First-principles data

At the r²SCAN+rVV10 level, Y2Al3Si2 in C2/m shows an energy of formation of -0.6 eV/atom. At the PET-OMat-S (machine-learned potential) level, the Hf-Sn-Bi compound Hf6SnBi2 in P-62m, No. 189 (remark: without LO-TO splitting) shows a top optical phonon of 231 cm-1. According to DFT (LDA), CdSnS (cadmium tin sulfide) in P3m1, No. 156 (-1.2% biaxial strain in the (0001) plane) has a density of states within about 0.2 eV of the Fermi level of 0.327 states/eV per atom and a mean Fermi velocity of 7.566 10⁵ m/s. According to SOGGA, rock-salt YSe in Fm-3m, No. 225 (+1.6% uniaxial strain along [001]) has a volume of 23 Å³/atom. When unstrained YSe (Fm-3m) is measured, the volume is 23.76 Å³/atom (diffraction). At the DFT-r2SCAN level, Ba2Sr2PbGeS8 in Pm shows a volume of 28 Å³/atom. At the r²SCAN+D3(BJ) level, C6H22F4N2Sn in P-1, No. 2 shows an energy of formation of -0.6 eV/atom. According to DFT-HSE06, the Hf-In compound Hf3In in P63/mmc, No. 194 (remark: doubtful: it includes the strain energy of another functional's geometry) has an energy of formation of -0.1 eV/atom. At the rev-vdW-DF2 level, CrP2Se6 in R3, No. 146 (+3% biaxial strain in the (0001) plane, other dimensions held) shows a density of states within about 0.2 eV of the Fermi level of 0.469 states/eV per atom, a spin polarisation near the Fermi level of 95.55 %, a largest spin moment on one atom of 2.407 μB, an energy relative to the unstrained cell of 9.896 meV/atom and a mean in-plane stress, positive in tension of 2.099 GPa. At the TPSS level, BaPbHgO2I2 in Cm, No. 8 shows a hole mass (harmonic mean over directions) of 1.324 m_e. At the HSE06+BSE level, Na3LuCl6 (sodium lutetium chloride) in R3, No. 146 (remark: doubtful) shows a binding energy of the lowest direct exciton of 1.954 eV, an energy of the lowest bright exciton of 5.009 eV and a refractive index at 589 nm with excitons of 1.786. According to DFT-PBEsol, YRu2Cu3 in P6/mmm has a density of states within about 0.2 eV of the Fermi level of 0.860 states/eV per atom, a shear modulus (Hill average) of 63.88 GPa, a Young's modulus (Hill average) of 169.6 GPa, an elastic constant C11 of 234.5 GPa, an elastic constant C12 of 139.5 GPa and an elastic constant C13 of 104.0 GPa. At the HSE06@PBE level, SnSi2O6 in C222, No. 21 (+1.2% biaxial strain in the (001) plane) shows a calculated smallest direct gap of 5.216 eV. According to PBEsol+SOC, the Fe-Ni compound Fe3Ni in Immm, No. 71 has a density of states within about 0.2 eV of the Fermi level of 1.079 states/eV per atom, a largest spin moment on one atom of 2.546 μB and a largest orbital moment on one atom, in size of 0.056 μB. At the DFT-r2SCAN level, 87R-SiC (+2.4% biaxial strain in the (0001) plane, other dimensions held) (remark: doubtful: the result may have an error that comes from the set-up or the analysis) shows a hole mass (harmonic mean over directions) of 0.573 m_e. Experiment gives unstrained SiC (6H, P63mc) a hole mass of 1 m_e (single overall value). At the DFT-PBEsol level, the Ta-Os compound Ta5Os in Cmmm, No. 65 shows a density of states within about 0.2 eV of the Fermi level of 0.765 states/eV per atom. According to DFT-r2SCAN, Sc2TiNbGe2 (scandium titanium niobium germanide) in P-4m2, No. 115 has a lattice constant a of 3.913 Å, a lattice constant c of 7.352 Å, a density of 5.546 g/cm³, a mean distance to the nearest neighbour of 2.783 Å, a shortest distance from Sc to its first shell of neighbours of 2.830 Å and a longest distance from Sc to its first shell of neighbours of 2.864 Å. According to PET-OMat-S (machine-learned potential), BaPtP6 (barium platinum phosphide) in C2/m, No. 12 has a lowest optical phonon at the zone centre (negative if imaginary) of 45.97 cm⁻¹. At the vdW-DF2 level, the Ti-V-Ni compound Ti2VNi3 in R-3m, No. 166 (-1% uniaxial strain along [1-100]) shows a density of states within about 0.2 eV of the Fermi level of 1.402 states/eV per atom. At the DFT-PBEsol level, Li5PS4Cl2 in Amm2, No. 38 shows a lattice constant a of 7.132 Å, a lattice constant b of 10.27 Å, a lattice constant c of 5.917 Å, a density of 2.030 g/cm³, a mean distance to the nearest neighbour of 2.218 Å and a shortest distance from P to its first shell of neighbours of 2.054 Å. At the HSEsol level, B1 InP shows a calculated band gap of 0.0 eV. As measured, InP (phase not stated) has a band gap of 1.35 eV (direct, approximate). According to DFT (LDA), C10H4Br2N4S4 in P21/c, No. 14 (at 1 GPa) has a mean electron mass of 1.61 m_e. At the LAK level, LiCu3ZrTe4 in P-43m shows a median energy of the optical transitions of 4.192 eV. According to DFT-PBEsol, Sr3Ga2O6 (strontium gallium oxide) in I4/mmm, No. 139 has a hole mass (harmonic mean over directions) of 1.074 m_e. According to rSCAN, InAsO4 in P21/c, No. 14 has a volume of 11 Å³/atom. According to DFT-r2SCAN, Y4AsP2Sb in Cmmm, No. 65 has a lattice constant a of 8.296 Å, a lattice constant b of 11.72 Å, a lattice constant c of 4.132 Å, a density of 5.078 g/cm³ and a mean distance to the nearest neighbour of 2.897 Å. At the MACE-MPA-0 (machine-learned potential) level, the In-Au-Sn compound InAuSn in I4/mmm, No. 139 (remark: without LO-TO splitting) shows a top optical phonon of 138 cm-1. According to vdW-DF-cx, TlNiRhCl6 (thallium nickel rhodium chloride) in P-31m, No. 162 has a net moment of 0.2 μB/atom. At the DFT-r2SCAN level, PrScOS2 in P4/nmm (remark: doubtful: the cell isn't fully relaxed) shows a volume of 19 Å³/atom. At the DFT (LDA) level, BaCu3O4 (barium copper oxide) in Cmmm, No. 65 (+1.5% uniaxial strain along [001]) (remark: doubtful) shows a calculated band gap of 0.0 eV. At the DFT-r2SCAN level, HfRu4Ge3 (hafnium ruthenium germanide) in Pmmm, No. 47 shows a density of 11.55 g/cm³, a mean distance to the nearest neighbour of 2.623 Å, a lattice constant a of 3.117 Å, a lattice constant b of 4.321 Å, a lattice constant c of 8.547 Å and a mean distance from the Hf site to its 8 nearest neighbours of 2.686 Å. According to DFT-r2SCAN, RbAlP (rubidium aluminum phosphide) in C2/m, No. 12 (+1.6% uniaxial strain along [010], other dimensions held) has a hole mass (harmonic mean over directions) of 0.473 m_e, an energy relative to the unstrained cell of 1.510 meV/atom and a uniaxial stress, positive in tension of 1.171 GPa. According to DFT-PBEsol, NbMoSi (niobium molybdenum silicide) in Pnma, No. 62 has an energy of formation of -0.5 eV/atom.